First-principles data

Q: What does DFT-PBEsol give for NaYTe4O10 [P42/nbc]?
A: The formation energy from the elements is -1.63 eV per atom.

Task: estimate the r²SCAN, at 300 K with vibrations result for Th3P4-type La$_{3}$S$_{4}$.
Answer: atomic volume 24.4 Å³ per atom
As measured, it has a volume of 23.52 Å³/atom (diffraction).

Q: What does PBE+D3 give for C15 CaAl$_{2}$ [#227]?
A: The a-axis length is 7.900 angstrom.
Experimentally, CaAl2 (Fd-3m) has a = 8.02 Å (C15 Laves).

Q: What does r²SCANh give for galena (PbS)?
A: The rigidity modulus μ of the isotropic aggregate is 33.1 GPa, the polycrystalline elastic modulus E is 83.9 GPa, the effective isotropic Poisson ratio is 0.265, the elastic constant C$_{11}$ is 142 GPa, the elastic constant C$_{12}$ is 18.4 GPa and the elastic constant C$_{13}$ is 18.4 GPa.
In experiments on PbS (Fm-3m), the shear modulus is 32.6 GPa (galena, isotropic mean value for mineral), the Young's modulus is 84 GPa (cubic, polycrystal, 293 K, isotropic average from single-crystal data), the Poisson's ratio is 0.27 (polycrystal), the C11 is 126 GPa (cubic, single crystal, 298 K) and the C12 is 29.8 GPa (300 K).